La6GeSb2 (space group Amm2) by r2SCAN+rVV10 => E_form -1.0 eV per atom
orthorhombic BFe₃ by r2SCAN => E_form -0.2 eV per atom
Hf15PdC8N8 (space group P1) by r2SCAN => E_form -1.4 eV per atom
c-BN by HSE06 => E_form -1.3 eV per atom; vs lab value: formation enthalpy = -266.1 kJ/mol (cubic (c-BN), 298 K)
IrSbSe₄ (space group No. 12) by r2SCAN+rVV10 => E_form -0.4 eV per atom
BiRuTe (space group No. 14) by r2SCAN+rVV10 => E_form -0.2 eV per atom
B₆P (space group No. 166) by r2SCAN+rVV10 => E_form -0.3 eV per atom; vs lab value: formation enthalpy = -0.19204 eV/atom (298 K, from white phosphorus; uncertainty up to 25 kcal/mol; assumed Debye temperature used, vapour equilibrium)
Mg56GeSi7N48 (space group F222) by r2SCAN => E_form -0.9 eV per atom
Ag₂MgSe₄Si (space group No. 121) by r2SCAN+rVV10 => E_form -0.6 eV per atom
Al₂₇As₁₇Cu₉NSe₁₈ (space group No. 25) by HSEsol => E_form -0.7 eV per atom
Sb₂SnTe₄ (space group No. 166), NSP calculation by r2SCAN+rVV10 => E_form -0.2 eV per atom; vs lab value: Sb2SnTe4 (R-3m): formation enthalpy = -143.6 kJ/mol (powder, 298 K, EMF of concentration cells)
CaGeO₅Zr (space group No. 2) by r2SCAN+rVV10 => E_form -3.0 eV per atom
Mg₄S₆Si (space group No. 9) by HSE06 => E_form -1.3 eV per atom
A15 Nb₃Si (space group No. 223) by r2SCAN => E_form -0.4 eV per atom
Sb₂SiTi₅ (space group No. 140) by r2SCAN => E_form -0.7 eV per atom
NiBe (space group Pm-3m) by r2SCAN => E_form -0.5 eV per atom
Mg₂S₄SeZn₃ (space group No. 119) by r2SCAN+rVV10 => E_form -1.2 eV per atom
AsLaO₄ (space group No. 88) by r2SCAN => E_form -2.6 eV per atom; vs lab value: AsLaO4 (P21/c): formation enthalpy = -1556.9 kJ/mol (298 K)
GeHfTe (space group No. 129), NSP calculation by r2SCAN+rVV10 => E_form -0.8 eV per atom
Ag8CuAs7Se16 (space group P-1) by r2SCANh => E_form -0.1 eV per atom
Cu3Nb2O8 (space group P-1) by r2SCANh => E_form -1.9 eV per atom
BrFGe (space group No. 19) by r2SCAN+rVV10 => E_form -1.4 eV per atom
LiHgI3 (space group Cmc21) by HSE06+D3 => E_form -0.8 eV per atom
Sr8Zr7MoO24 (space group P-1) by r2SCAN0 => E_form -3.5 eV per atom
F₆SiZn (space group No. 148) by r2SCAN+rVV10 => E_form -3.2 eV per atom
In₃IrSc₄ (space group No. 123) by PBEsol => E_form -0.6 eV per atom
Sr4Pd5Zn3 (space group P-6m2) by r2SCAN => E_form -0.6 eV per atom
Pm16MoSe7O48 (space group P-1) by r2SCAN => E_form -2.6 eV per atom
CuGaS₄Sn (space group No. 82) by r2SCAN => E_form -0.6 eV per atom
Y2MoTe3O12 (space group Pnma) by HSE06+D3 => E_form -2.1 eV per atom
NaNdMnWO6 (space group P21) by r2SCAN+U => E_form -2.7 eV per atom
AuBr₅La₄ (space group No. 12) by r2SCAN+rVV10 => E_form -1.7 eV per atom